Computed values

At the PET-OMat-S (machine-learned potential) level, PtPd2NiSi2 (space group P-4m2) (+1.5% biaxial strain in the (100) plane) shows an energy relative to the unstrained structure of 3.743 meV per atom and an average in-plane stress (tensile positive) of 2.578 GPa.
At the PBEsol level, Si3Sb4 (space group P31c) shows an average volume per atom of 29 Å³ per atom.
According to mBJ, SnO₂ (space group P4₂/nmc) has an average electron effective mass of 0.23 m₀. Experiment gives SnO2 (P42/mnm) an electron mass of 0.3 m_e (density-of-states).
According to PET-MAD-S 1.6+D3(BJ) (machine-learned potential), ordered In₀.₂₅Ga₀.₇₅Se (space group P3m1) has a stiffness matrix element C44 of 9.46 GPa and a Voigt-Reuss-Hill Poisson ratio ν_VRH of 0.257.
At the PBE+D3(BJ) level, PbZrN₂ (space group P3m1) shows an average volume per atom of 20 Å³ per atom.
According to LAK, Zr3TiN4 (space group I4/mmm) (remark: doubtful: it includes the strain energy of another functional's geometry) has a heat of formation of -1.8 eV atom⁻¹.
According to optB86b-vdW, HfV2O6 (space group P-3m1) (remark: doubtful: it includes the strain energy of another functional's geometry) has a heat of formation of -2.7 eV atom⁻¹.
At the PBE level, gamma-Fe (remark: not the ground state; doubtful) shows a vL (polycrystal) of 6.480 km s⁻¹, a vt (polycrystal) of 4.003 km s⁻¹ and a Debye characteristic temperature from elastic data of 599.6 K. Experiment gives Fe (Im-3m) a longitudinal speed of sound of 5.85 km/s (plate (bulk) velocity). Experiment gives Fe (phase not stated) a transverse speed of sound of 3240 m/s (polycrystal, 293 K, isotropic, unbounded solid). Experiment gives Fe (α, Im-3m) a Debye temperature of 467 K (bulk).
According to PBEsol, Sc4InN5 (space group R-3m) (+0.75% biaxial strain in the (0001) plane) has an average volume per atom of 12 Å³ per atom.
At the WC level, WIr (space group Pm3̄m) (constrained to the WAg lattice) shows an electronic DOS in a window of about ±0.2 eV centered on the Fermi energy of 1.711 states/eV per atom and an average Fermi velocity of 4.237 10⁵ m/s.
According to PBEsol, CoMgCr₄O₈ (space group F4̄3m) (remark: not the ground state) has a maximum site-projected spin moment of 2.852 μ_B.
According to optB88-vdW, MgCu₂CoO₄ (space group Pm) has an electronic DOS in a window of about ±0.4 eV centered on the Fermi energy of 0.768 states/eV per atom and a maximum site-projected spin moment of 2.348 μ_B.
According to HSE06@PBE, NaZnAs (space group P4/nmm) has a computed smallest direct gap of 1.201 eV.
According to RPBE, ordered W₀.₅Mo₀.₅N (space group P3̄m1) has an electronic DOS in a window of about ±0.2 eV centered on the Fermi energy of 0.458 states/eV per atom and an average Fermi velocity of 7.137 10⁵ m/s.
According to r2SCAN, HfP₂S₆ (space group Fdd2) has an average volume per atom of 27 Å³ per atom.
According to r2SCAN+D3(BJ), SbGaNAs (space group Pmm2) has a computed energy band gap of 0.0 eV.
According to r2SCAN+rVV10, Ni₅Au₇AgSn₃ (space group Amm2) has an electronic DOS in a window of about ±0.4 eV centered on the Fermi energy of 0.593 states/eV per atom.
At the MACE-MPA-0 (machine-learned potential) level, Fe₃Pt₂Ni₃ (space group P4mm) shows an average volume per atom of 13 Å³ per atom.
At the revPBE level, a sheet of Pt3Te2 (remark: doubtful) shows an electronic DOS in a window of about ±0.2 eV centered on the Fermi energy of 0.349 states/eV per atom.
According to MACE-MPA-0 (machine-learned potential), EuGe2-type CaSi₂ (space group P3̄m1) (-2.25% (112̄0) biaxial strain) (remark: without LO-TO splitting) has a highest optical phonon frequency at Γ of 415 1/cm. Measurements on unstrained CaSi2 (layered Zintl phase, R-3m) find a highest zone-centre phonon of 415 cm⁻¹ (powder, Raman spectroscopy).
According to PBE, Ti₂Nb₂Co₅Ni (space group P4/mmm) (ε_[110] = +0.75%, uniaxial) has a computed energy band gap of 0.0 eV.
At the r2SCAN level, Ba₂YCu₃O₈ (space group P4/mmm) (-0.75% (100) biaxial strain) shows a unit cell dimension c of 11.34 Å, a volumetric mass density of 6.615 g/cm3, a ⟨dNN⟩ of 2.098 Å, a d_min(Cu–first shell) of 1.929 Å, a distance from copper to the furthest atom in its first coordination sphere of 1.986 Å and a strain along the (100) plane normal of 0.717 %.
According to SevenNet-l3i5 (machine-learned potential), LaNbO3 (space group Pm-3m) has a heat of formation of -2.6 eV atom⁻¹.
At the PBE level, LiScAs2O7 (space group C2) (-2.4% uniaxial strain along [100]) (remark: doubtful) shows a directionally averaged hole effective mass (harmonic mean) of 1.786 m₀.
At the HSE06 level, HfSnS₄ (space group P2/m) shows a computed energy band gap of 0.5 eV.
According to PBE, WO₃ (space group Pbca) (ε_[001] = -1%, uniaxial) has an average volume per atom of 14 Å³ per atom. Experiment gives unstrained WO3 (P21/c) a volume of 13.22 Å³/atom (diffraction).
According to PBEsol, MgCdZn4O6 (space group Cm) (+5.4% shear strain between [001] and [010]) has an energy relative to the unstrained structure of 3.815 meV per atom and a shear stress τ of 1.821 GPa.
At the CHGNet 0.3.0 (machine-learned potential) level, Ba₂InGaO₄F₂ (space group I4/mmm) shows a lowest optical phonon frequency at Γ (imaginary shown as negative) of -107.8 1/cm.
At the PBE level, TiNiAl₂ (space group Fm3̄m) (at 4.5 GPa) (remark: doubtful) shows a maximum site-projected spin moment of 0.000 μ_B.
At the PBEsol level, TaWMoSi₆ (space group Cm) (+4.5% [100]/[010] shear strain) shows a ⟨dNN⟩ of 2.575 Å, a d_min(W–first shell) of 2.574 Å and a distance from tungsten to the furthest atom in its first coordination sphere of 2.671 Å.
According to revPBE+D3(BJ), Al2AsSb (space group R3m) has an average electron effective mass of 0.12 m₀.
At the r2SCAN level, In₂GaN₃ (space group P3m1) shows an average volume per atom of 14 Å³ per atom.